{"compound": "Ga2InPAs2", "space_group": "P3m1", "system": "(0001) biaxial strain, ε = -1.5%", "method": "HSE", "computed band gap [eV]": 1.06}
{"compound": "CaMgPb2P4", "space_group": "I-4", "method": "DD-RSH-CAM", "computed band gap [eV]": 1.03}
{"compound": "TaHfW2", "space_group": "Fm-3m", "method": "HSEsol", "computed band gap [eV]": 0.00}
{"compound": "ordered Mg0.4Hg0.2Zn0.4Te", "space_group": "I-4m2", "method": "r2SCAN0", "computed band gap [eV]": 2.81}
{"compound": "Y4HfPt5", "space_group": "P4/mmm", "method": "r²SCAN", "computed band gap [eV]": 0.00}
{"compound": "VNO2F6", "space_group": "Cmmm", "system": "at 1 GPa", "method": "rMS-RPBEl", "computed band gap [eV]": 3.59}
{"compound": "inverse perovskite Sr3GeO", "space_group": "Pnma", "system": "at 4 GPa", "method": "HSE", "computed band gap [eV]": 0.71}
{"compound": "ZnAuSb", "space_group": "P63mc", "system": "(0001) biaxial strain, ε = +3%", "method": "rMS-RPBEl", "computed band gap [eV]": 0.00}
{"compound": "TiIrGe", "space_group": "P-62m", "method": "LAK", "computed band gap [eV]": 0.00, "experimental value": "TiIrGe (Pnma): band gap = 0 eV (a metal, no gap)"}
{"compound": "Mo3GaC2", "space_group": "P63/mmc", "system": "with the lattice vectors of Nb3GaC2", "method": "OFR2", "computed band gap [eV]": 0.00}
{"compound": "C10F8N2", "space_group": "P21/c", "method": "HSE06+D3(BJ)", "computed band gap [eV]": 3.97}
{"compound": "RhCuAl2", "space_group": "P4/mmm", "method": "HSE", "computed band gap [eV]": 0.00}